Simulation summary

Cs2Na3LiAs2 (Pm) / HSE06 hybrid DFT / lattice parameter a 7.162 Å / b 4.985 Å / lattice parameter c 7.270 Å / density 3.145 g/cc / mean nearest-neighbour distance 3.078 Å / angle β between the conventional lattice vectors a and c 90.79 °
KF (Fm-3m) / HSE06 hybrid DFT / lattice parameter a 5.370 Å / density 2.492 g/cc / mean nearest-neighbour distance 2.685 Å / average distance between K and its 6 nearest neighbours 2.685 Å; vs lab value: a = 5.34 Å (rock-salt, powder X-ray diffraction), density 2.48 g/cm³ (cubic, 298 K)
Ni5Zr (Cmmm) / r2SCAN meta-GGA / lattice parameter a 3.666 Å / b 10.71 Å / lattice parameter c 3.677 Å / density 8.847 g/cc / mean nearest-neighbour distance 2.492 Å / minimum distance from Zr to its nearest neighbors 2.596 Å
ordered Sc0.5In0.25Al0.25N (P2/m), +2.4% uniaxial strain along [100] / r2SCAN meta-GGA / lattice parameter a 5.512 Å / b 3.146 Å / lattice parameter c 5.508 Å / density 5.348 g/cc / mean nearest-neighbour distance 2.198 Å / minimum distance from In to its nearest neighbors 2.250 Å
Al5GaPAs5 (P3m1), -1.2% biaxial strain in the (0001) plane / r2SCAN meta-GGA / lattice parameter a 3.932 Å / lattice parameter c 19.75 Å / density 3.831 g/cc / mean nearest-neighbour distance 2.417 Å / minimum distance from P to its nearest neighbors 2.381 Å / longest P bond length in the first coordination shell 2.395 Å
boron nitride (Fmm2), +2% biaxial strain in the (010) plane / r2SCAN+rVV10 / lattice parameter a 2.554 Å / b 6.545 Å / lattice parameter c 4.416 Å / density 2.233 g/cc / mean nearest-neighbour distance 1.473 Å / minimum distance from B to its nearest neighbors 1.473 Å; vs lab value: unstrained BN (phase not stated): density 2.27 g/cm³ (theoretical density)
Na2KH3 (Immm) / r2SCAN meta-GGA / lattice parameter a 3.688 Å / b 4.700 Å / lattice parameter c 11.91 Å / density 1.417 g/cc / mean nearest-neighbour distance 2.383 Å / average distance between K and its 8 nearest neighbours 2.977 Å
B1 magnesium telluride, +1.5% biaxial strain in the (111) plane / r2SCAN meta-GGA / lattice parameter a 5.987 Å / density 4.703 g/cc / mean nearest-neighbour distance 2.994 Å / minimum distance from Mg to its nearest neighbors 2.994 Å / longest Mg bond length in the first coordination shell 2.994 Å / lattice strain perpendicular to the (111) planes -0.850 %; vs lab value: unstrained MgTe (wurtzite, P63mc): density 3.85 g/cm³
LiAgPb2I6 (R3), at 6 GPa / r2SCAN meta-GGA / lattice parameter a 7.481 Å / lattice parameter c 19.66 Å / density 6.746 g/cc / mean nearest-neighbour distance 2.867 Å / minimum distance from I to its nearest neighbors 2.781 Å / longest I bond length in the first coordination shell 3.174 Å
alpha-bismuth sesquioxide, at 15 GPa / r2SCAN meta-GGA / lattice parameter a 5.821 Å / b 7.421 Å / lattice parameter c 7.146 Å / density 10.86 g/cc / mean nearest-neighbour distance 2.163 Å / minimum distance from O to its nearest neighbors 2.149 Å; vs lab value: Bi2O3 (alpha, monoclinic, P21/c): a = 5.849, b = 8.164, c = 7.504 Å (300 K, synchrotron powder XRD, on the paper's own axes); Bi2O3 (monoclinic, P21/c) at ambient pressure: density 9200 kg/m³
ordered AlSCl0.5Br0.5 (Cm) / HSE06+D3 / lattice parameter a 14.12 Å / b 3.672 Å / lattice parameter c 6.731 Å / density 2.430 g/cc / mean nearest-neighbour distance 2.206 Å / mean nearest-neighbour distance of Cl 2.089 Å
SnLa3 (Pm-3m) / GGA-PBEsol / lattice parameter a 4.945 Å / density 7.351 g/cc / mean nearest-neighbour distance 3.497 Å / average distance between La and its 12 nearest neighbours 3.497 Å; vs lab value: a = 5.125 Å (diffraction)
ordered SnS1.5Se0.5 (P-3m1) / r2SCAN+D3(BJ) / lattice parameter a 7.398 Å / lattice parameter c 6.043 Å / density 4.783 g/cc / mean nearest-neighbour distance 2.596 Å / average distance between Se and its 3 nearest neighbours 2.678 Å
AlRbC2O6 (R-3) / r2SCAN meta-GGA / lattice parameter a 4.715 Å / lattice parameter c 18.98 Å / density 3.168 g/cc / mean nearest-neighbour distance 1.502 Å
Sc2Y (R-3m) / r2SCAN meta-GGA / lattice parameter a 3.420 Å / lattice parameter c 24.40 Å / density 3.604 g/cc / mean nearest-neighbour distance 3.276 Å
Al3Cu2La (P6/mmm) / GGA-PBEsol / lattice parameter a 5.420 Å / lattice parameter c 4.078 Å / density 5.553 g/cc / mean nearest-neighbour distance 2.663 Å